crystal & space group & theory & magnetic moment [μB per atom] & experiment \\
\hline
Y2AgGe2 & C2/m & DFT (r2SCAN) & 0.11 & - \\
La$_{2}$ZrZn & P4mm, No. 99 & DFT (r2SCAN) & 0.00 & - \\
Cr$_{3}$Sn$_{2}$Se$_{8}$ & C2/m, No. 12 & DFT (r2SCAN) & 0.00 & - \\
Fe2TiO5 & Cmc21 & r2SCAN+U & 0.00 & - \\
NbMn$_{3}$Pt$_{12}$ & P4/mmm, No. 123 & DFT (r2SCAN) & 0.00 & - \\
Ba4Ag & P4/nbm & DFT (r2SCAN) & 0.00 & - \\
CaFeO3 & P-1 & r2SCAN+U & 0.00 & - \\
Fe$_{4}$Te$_{3}$Se & Cmm2, No. 35 & r2SCAN+rVV10 & 0.00 & - \\
HgNp(PO$_{4}$)$_{2}$ & C2/m, No. 12 & r2SCAN+U & 0.25 & - \\
Li2Tl2NiF6 & R-3m & r2SCAN+U & 0.00 & - \\
Ac3NpO7 & Cmcm & r2SCAN+U & 0.18 & - \\
Y2MnCo3 & P63/mmc & DFT (r2SCAN) & 1.14 & - \\
FePtO4 & Cmmm & r2SCAN+U & 0.00 & - \\
Mn3FeSe6 & R3 & DFT (r2SCAN) & 0.70 & - \\
Ce$_{8}$VS$_{17}$ & C2/m, No. 12 & DFT (r2SCAN) & 0.12 & - \\
Li$_{2}$CeHfSe$_{4}$ & P2/m, No. 10 & DFT (r2SCAN) & 0.15 & - \\
VO(S2O7)(SO4) & P-1 & r2SCAN+rVV10 & 0.06 & - \\
LaMoO4 & C2/c & r2SCAN+U & 0.00 & - \\
SrFeIrAs2 & I-4m2 & DFT (r2SCAN) & 0.00 & - \\
CoPt$_{3}$ & I4/mmm, No. 139 & DFT (r2SCAN) & 0.78 & Co0.25Pt0.75 (Pm-3m): saturation moment per atom 0.7 μB \\
Sr$_{2}$IrO$_{3}$ & Immm, No. 71 & DFT (r2SCAN) & 0.00 & - \\
Ba$_{4}$CuSb$_{3}$O$_{12}$ & Im$\bar{3}$m, No. 229 & DFT (r2SCAN) & 0.00 & - \\
Ce$_{2}$PH$_{4}$ & R$\bar{3}$m, No. 166 & DFT (r2SCAN) & 0.00 & - \\
Ba$_{2}$GaTiTe$_{5}$ & Cmc2$_{1}$, No. 36 & r2SCAN+rVV10 & 0.00 & - \\
CsMnN$_{2}$ & Cmce, No. 64 & DFT (r2SCAN) & 0.00 & - \\
La2CoNiSn4 & Amm2 & DFT (r2SCAN) & 0.00 & - \\
Cs$_{2}$NaCrBr$_{6}$ & P$\bar{3}$m1, No. 164 & r2SCAN+U+rVV10 & 0.00 & - \\
NaV3(SO4)2(OH)6 & R-3m & r2SCAN+U & 0.23 & - \\
Zr$_{2}$MnGa$_{2}$ & P4/mbm, No. 127 & DFT (r2SCAN) & 0.00 & - \\
TlMnICl$_{2}$ & P2$_{1}$/m, No. 11 & r2SCAN+U+rVV10 & 0.00 & - \\
Sc$_{5}$Fe$_{2}$Te$_{2}$ & Cmcm, No. 63 & DFT (r2SCAN) & 0.00 & - \\
K$_{2}$LiCrCl$_{6}$ & P$\bar{3}$m1, No. 164 & r2SCAN+U+rVV10 & 0.00 & - \\